Computed values

rev-vdW-DF2 predicts that HfTe₅ in Cmcm has an atomic volume of 33.2 Å^3/atom. Experimentally, it has a volume of 32.95 Å³/atom (diffraction).

PET-OMat-S (machine-learned potential) gives Ag2CuIn2 in C2/m an atomic volume of 19.2 Å^3/atom.

PET-MAD-S 1.6 (machine-learned potential) gives ZnNbF₆ in Fm3̄m ((001)-plane biaxial strain: -0.5%) an atomic volume of 15.8 Å^3/atom.

mBEEF gives Fe₄Ti₃Si in Im3̄m (P = 5 GPa) an atomic volume of 11.6 Å^3/atom.

HSE06+D3 gives C6H17BiN2O5 in P-1 an atomic volume of 8.8 Å^3/atom.

PBEsol gives SnIn₂Se₂Te₂ in I4̄m2 an atomic volume of 28.2 Å^3/atom.

PET-OMat-S (machine-learned potential) gives RuWO₅ in Amm2 ((100)-plane biaxial strain: -0.75%) an atomic volume of 13.2 Å^3/atom.

MACE-MPA-0 (machine-learned potential) gives InCr₄NiSe₈ in F4̄3m (uniaxial strain ε = +1.5% along [001]) an atomic volume of 21.3 Å^3/atom.

r²SCAN gives Cd2Zn3S3Se2 in R-3m an atomic volume of 18.9 Å^3/atom.

r²SCAN predicts that BaGa₂O₄ in Pnma has an atomic volume of 12.5 Å^3/atom.

HSE06 predicts that Be₂SnGePAs₃ in P1 has an atomic volume of 20.2 Å^3/atom.

r²SCAN predicts that Ta₂AsP in Imm2 (Imm2-ordered, unlike-pair fraction 33%) has an atomic volume of 16.6 Å^3/atom.

PET-OMAD-S (machine-learned potential) gives In₇AlSb₈ in Pmm2 (uniaxial strain ε = -4.5% along [001]) an atomic volume of 26.1 Å^3/atom.

PET-OMat-S (machine-learned potential) gives Ni7Ag in Fmm2 an atomic volume of 11.7 Å^3/atom.

PBEsol gives ScInGaCoO₆ in R3 an atomic volume of 10.5 Å^3/atom.

r²SCAN gives NiIn5 in Pmma an atomic volume of 22.3 Å^3/atom.

rev-vdW-DF2 gives Ni2Se3 in R-3m an atomic volume of 17.3 Å^3/atom.

r²SCAN gives Nb₅W₄ in I4/mmm an atomic volume of 17.0 Å^3/atom.

PBEsol predicts that Ge₃Se in Cmcm has an atomic volume of 19.9 Å^3/atom.

PET-MAD-S 1.6 (machine-learned potential) predicts that TaPb₂ in P6₂22 has an atomic volume of 23.1 Å^3/atom.

HSE06+D3 gives Ca₂PbCl₆ in P3̄1m (P3̄1m-ordered, unlike-pair fraction 33%) an atomic volume of 29.8 Å^3/atom.

PBEsol predicts that Zr₂TiPt₄Si₄ in Immm (uniaxial strain ε = +2.4% along [010]) has an atomic volume of 16.0 Å^3/atom.

PBEsol predicts that LaZn₂ in Imma ((010)-plane biaxial strain: +0.75%) has an atomic volume of 21.2 Å^3/atom. Experiment gives unstrained LaZn2 (Imma) a volume of 23.00 Å³/atom (diffraction).

PBEsol gives wurtzite-stannite Cu₂ZnSiSe₄ (P = 2 GPa) an atomic volume of 20.3 Å^3/atom.